First-principles data

With PET-OMat-S (machine-learned potential), we obtain for orthorhombic In8S4SeTe3 (Cmm2) an average volume per atom of 29.7 Å^3/atom.
With MACE-MPA-0 (machine-learned potential), we obtain for monoclinic FeMn3P4 (Pm) (biaxial ε∥ = -0.75%, (010) plane) an average volume per atom of 11.2 Å^3/atom.
With r2SCAN, we obtain for cubic AsTi (F-43m) a mean density of states in a window of roughly ±0.2 eV centred on EF of 0.887 states/eV per atom, an average vF of 3.102 10⁵ m/s, a polycrystalline shear modulus in the Voigt-Reuss-Hill approximation of 6.95 GPa, a Young's modulus (Voigt–Reuss–Hill average) of 20.27 GPa, a relative energy E_rel (reference: P63/mmc structure) of 617.7 meV atom⁻¹ and a ν (Hill average) of 0.458.
With PET-OMAD-S (machine-learned potential), we obtain for rhombohedral Cd6Se5Te (R3) a formation energy of -0.53 eV/atom.
Calculations on NaV3O8 (P21/m) with PBE+U yield a lattice constant a of 7.453 Å, a lattice parameter b of 3.644 Å, a c lattice constant of 12.30 Å and a conventional unit cell angle β of 107.4 degrees. In the lab, NaV3O8 (P21/m) shows b = 3.61, c = 7.345 Å (powder X-ray diffraction, on the paper's own axes).
With PET-MAD-S 1.6 (machine-learned potential), we obtain for cubic CdRh2Sn (Fm-3m) (at a pressure of 7.5 GPa) an average volume per atom of 15.7 Å^3/atom.
Calculations on rhombohedral As7Ga3In4 (R3m) (biaxial ε∥ = -3%, (0001) plane) with SevenNet-l3i5+D3(BJ) (machine-learned potential) yield an average volume per atom of 25.2 Å^3/atom.
With r2SCAN, we obtain for CsGeI3 (R3m) (+1% biaxial strain in the (11-20) plane) an average volume per atom of 45.9 Å^3/atom. In the lab, unstrained CsGeI3 (R3m) shows a volume of 42.79 Å³/atom (293 K, diffraction).
With r2SCAN, we obtain for hexagonal OSr (P63/mmc) a formation energy of -2.87 eV/atom. Experiment gives OSr (Fm-3m) a formation enthalpy of -3.053 eV/atom (298 K).
With PBE, we obtain for CaCl2-type CaBr2 (Pnnm) (+1% uniaxial strain along [010], other dimensions held) a hole effective mass (harmonic mean over directions) of 0.863 m0, an energy difference ΔE with respect to the unstrained lattice of 0.320 meV atom⁻¹ and a σ (uniaxial, tension positive) of 0.295 GPa.
Calculations on monoclinic Cl8ScTa (P2) (+2% (001) biaxial strain, out-of-plane dimension fixed) with LDA (remark: doubtful: it includes the strain energy of another functional's geometry) yield an energy difference ΔE with respect to the unstrained lattice of 9.922 meV atom⁻¹.
Calculations on wurtzite CdS (P63mc) (+2.4% uniaxial strain along [0001]) with Stillinger-Weber (force field) yield an average volume per atom of 25.2 Å^3/atom. Measurements on unstrained CdS (P63mc) find a volume of 25.12 Å³/atom (diffraction).
Calculations on alpha-AsGaO4 (+1.6% (10-10) biaxial strain, out-of-plane dimension fixed) with PBEsol yield an energy difference ΔE with respect to the unstrained lattice of 1.368 meV atom⁻¹ and an average in-plane stress (tensile positive) of 1.350 GPa.
With PBE0@PBE, we obtain for 2H-AlP (at a pressure of 1.5 GPa) a calculated minimum vertical band gap of 3.947 eV. Experiment gives AlP (zincblende, F-43m) at ambient pressure a smallest direct gap of 3.63 eV (at zone centre, extrapolated to 0 K).
With PBE, we obtain for orthorhombic ordered Sn0.5Ge0.25Si0.25 (Pmm2) (biaxial ε∥ = -2%, (001) plane) a lowest q = 0 optical phonon frequency ν_opt (minus sign if imaginary) of 55.14 cm-1.
Calculations on BaAl2SnO6 (R32) with PBEsol (remark: doubtful: the gap is so narrow that the bands may be inverted) yield a hole effective mass (harmonic mean over directions) of 1.154 m0.
Calculations on orthorhombic GeO8Si2Sn (Pmmm) (under uniaxial strain of +1.6% in the [010] direction) with MACE-MPA-0+D3(BJ) (machine-learned potential) yield an energy difference ΔE with respect to the unstrained lattice of 3.388 meV atom⁻¹ and a σ (uniaxial, tension positive) of 6.982 GPa.
With PET-OMAD-S (machine-learned potential), we obtain for orthorhombic InN3ScY (Imm2) a formation energy of -1.22 eV/atom.
With MACE-MPA-0 (machine-learned potential), we obtain for monoclinic Al2As3Ga2P (Cm) (under uniaxial strain of -2% in the [100] direction) an energy difference ΔE with respect to the unstrained lattice of 3.499 meV atom⁻¹ and a σ (uniaxial, tension positive) of -2.438 GPa.
With MACE-MPA-0 (machine-learned potential), we obtain for NiIn3 (P4/mmm) a formation energy of 0.00 eV/atom.
Calculations on Mo6SnAs (Pm-3) with PBE yield a D_calc of 9.965 g/cm3, a ⟨dNN⟩ of 2.552 Å, a lattice constant a of 5.042 Å and a mean Sn-site bond distance (CN = 12) of 2.832 Å.
Calculations on PbHfO3 (Amm2) with r2SCAN yield a d_max from O to its first coordination shell of 2.157 Å.
With HSE06, we obtain for emplectite BiCuS2 (under uniaxial strain of +3% in the [100] direction) a calculated bandgap energy of 1.16 eV. As measured, unstrained BiCuS2 (Pnma) has a band gap of 1.65 eV.
Calculations on tetragonal GeNa2O5V (P4/nmm) with PBE+U yield a largest atomic spin magnetic moment of 1.040 μ_B.
With optB86b-vdW, we obtain for an ultrathin sheet of MoSe2 an electron affinity (EA) of 3.97 eV.
With PBE, we obtain for trigonal C2Ge2Si3Ta (P3m1) (remark: doubtful: it includes the strain energy of another functional's geometry) a formation energy of 0.22 eV/atom.
Calculations on CuPt-ordered Ga0.5Al0.5As (+1.5% axial strain along [0001] at fixed cross-section) with PBEsol0 (remark: doubtful: the k-mesh, or the interpolation on it, may be too coarse) yield a calculated bandgap energy of 2.20 eV.
Calculations on LaGeAlTiO6 (F-43m) with r2SCAN yield a formation energy of -2.93 eV/atom.
Calculations on triclinic Cs2Li2O4Si (P-1) (-3.6% (100) biaxial strain, out-of-plane dimension fixed) with HSE06@PBE yield a calculated minimum vertical band gap of 6.044 eV.
With MACE-MPA-0+D3(BJ) (machine-learned potential), we obtain for AlOCl (Pmmn) (+2% uniaxial strain along [100]) (remark: without LO-TO splitting) a highest phonon wavenumber at q = 0 (without LO–TO splitting) of 782 cm-1.
With PET-OMat-S+D3(BJ) (machine-learned potential), we obtain for β-N4Si3 (biaxial ε∥ = +1%, (0001) plane) an average volume per atom of 10.6 Å^3/atom. Experimentally, unstrained N4Si3 (P63/m) has a volume of 10.39 Å³/atom (150 K, diffraction).
With PBEsol, we obtain for cubic BiCu2Ni (Fm-3m) a D_calc of 10.99 g/cm3, a ⟨dNN⟩ of 2.685 Å, a lattice constant a of 6.201 Å and a mean Bi-site bond distance (CN = 8) of 2.685 Å.